As measured, LaGaO3 (Pnma) has a band gap of 4.4 eV. When rhombohedral LaGaO3 (R-3c) is calculated with HSE06, the calculated band gap is 5.47 eV.
In the lab, SrAlSiH (P3m1) shows a band gap of 0.63 eV (powder, optical absorption). We ran DD-RSH-CAM with spin-orbit coupling on SrAlSiH (P3m1) and found that its calculated band gap is 1.14 eV.
As measured, ZnSiP2 (I-42d) has a band gap of 2.17 eV (chalcopyrite). When chalcopyrite ZnSiP2 (I-42d) is calculated with DD-RSH-CAM with spin-orbit coupling, the calculated band gap is 2.05 eV.
When cubic spinel zinc gallium oxide is calculated with PBEsol, the calculated band gap is 2.50 eV.
When Sr₁₅Cu₈CdO₂₄ (strontium copper cadmium oxide) (C2) is calculated with HSE06, the calculated band gap is 3.10 eV.
We ran G0W0 with spin-orbit coupling on orthorhombic LaInO3 (Pnma) and found that its calculated band gap is 4.78 eV.
We ran HSE06 on In₂GeSe (I4̄2d) and found that its calculated band gap is 0.49 eV.
When V2IrC (P63/mmc) is calculated with r2SCAN, the calculated band gap is 0.00 eV.
In experiments on V2O5 (orthorhombic, Pmmn), the optical gap is 2.2 eV (single crystal, optical absorption edge). When vanadia (V₂O₅) (Pnma) is calculated with DD-r2SCANH, the calculated band gap is 4.16 eV.
When CaAg₂Se₂ (calcium silver selenide) (P3̄m1) is calculated with HSE06, the calculated band gap is 1.52 eV.
When Ca₇Zn₂₄PtO₃₂ (calcium zinc platinum oxide) (P1) is calculated with B3LYP, the calculated band gap is 2.61 eV.
We ran HSE06 on Hg₃ZnS₄ (mercury zinc sulfide) (I4̄2m) and found that its calculated band gap is 1.01 eV.
When Ag₂CdSnS₄ (silver cadmium tin sulfide) (I4̄2m) is calculated with DD-r2SCANH with spin-orbit coupling, the calculated band gap is 1.49 eV.
In the lab, Cu2CdGeS4 (Pmn21) shows a band gap of 2.05 eV (orthorhombic wurtzite-like, quoted from earlier experiment). When orthorhombic copper cadmium germanium sulfide is calculated with r2SCANh, the calculated band gap is 1.55 eV.
When CsLiCl2 (P4/nmm) is calculated with DD-r2SCANH with spin-orbit coupling, the calculated band gap is 8.54 eV.
When Gd₂ZrO₅ (gadolinium zirconium oxide) (Cmcm) is calculated with HSE06, the calculated band gap is 5.49 eV.